Simulation summary

formula  space group  system  method  remark  result  experiment
hafnium titanate  I41md  (110) surface plane, outermost layer 2 O, subsurface HfTi  r2SCAN  -  surface energy 1.11 J/m2  -
SrPt5  P6/mmm  (10-11) surface plane, outermost layer a half-occupied layer of Pt, subsurface Pt and Pt  r2SCAN  -  work function 4.98 eV  -
lanthanum aluminum oxide  -  Ag_i migration, rhombohedral, 1+ charge state  r2SCAN  this method missed its lab check  migration barrier (in all three dimensions) 1.25 eV  -
zinc telluride  F-43m  migration of the Cl_Te–Vac_Te pair, zinc-blende, 1+ charge state  HSE06  -  migration barrier (in all three dimensions) 2.00 eV  -
Mg3SeS2  Immm  point defect Vac_Se  r2SCAN with HSE06 band edges  further charges may be stable  unpaired electrons (charge +2) 0.00; unpaired electrons (charge +1) 1; unpaired electrons (charge 0) 0.00  -
orthorhombic BaSi2  Pnma  (010) surface, ending in Si over Ba2Si2, from the bulk band edges  r2SCAN  -  electron affinity 2.93 eV  BaSi2 (Pnma): electron affinity = 3.2 eV (film)
Ba2LuSbO6  Fm-3m  (111) surface, ending in half a plane of Lu over BaO3  r2SCAN  -  outer atoms move out from slab middle (Lu) -0.25 Å  -
Ag2InGaTe4  I-4  (001) surface plane, outermost layer a half-occupied layer of Te, subsurface AgIn, from the bulk band edges  r2SCAN+rVV10  -  ionization energy 4.71 eV  -
In2Se2S  C2/m  point defect H_i  r2SCAN+rVV10 with HSE06 band edges  The perfect crystal gains by a distortion that a defect or a carrier set off in another calculation, so it is probably unstable at 0 K, and these numbers are for the undistorted form  transition level above valence band (+1/-1) 1.69 eV; transition level below conduction band (+1/-1) 0.30 eV  -
PtCrTe4  P2/m  -  r2SCAN+rVV10  -  sizes of spin moments (with spin-orbit coupling, Cr) 3.06 μB  -
Pb3GeO5  P2_1  praseodymium-on-lead substitution, 2a site at (0.01, 0.73, 0.5)  HSE06  4f levels left out  transition level above valence band (+1/0) 3.27 eV; transition level below conduction band (+1/0) 0.03 eV  -
AgCuIn2Se4  I-4  (101) surface plane, outermost layer Cu, subsurface Se and Ag, from the bulk band edges  HSE06  -  electron affinity 4.96 eV  -
La3Mn2Sb3O14  R-3m  (11-20) surface plane, outermost layer a half-occupied layer of La2Sb2, subsurface 2 O, from the bulk band edges  r2SCAN+U  -  electron affinity 2.12 eV  -
BaLaAlTe4  P21/m  (001) surface plane, outermost layer Ba, subsurface Te, from the bulk band edges  r2SCAN+rVV10  -  ionization energy 3.15 eV  -
La4SiO8  Pnma  point defect La_i, optimal growth conditions for forming the defect  r2SCAN with HSE06 band edges  further charges may be stable  formation energy with Fermi level in mid gap 2.88 eV  -
GeSi64  P-43m  (111) surface plane, outermost layer 16 Si, subsurface Si  r2SCAN  -  work function 4.98 eV  -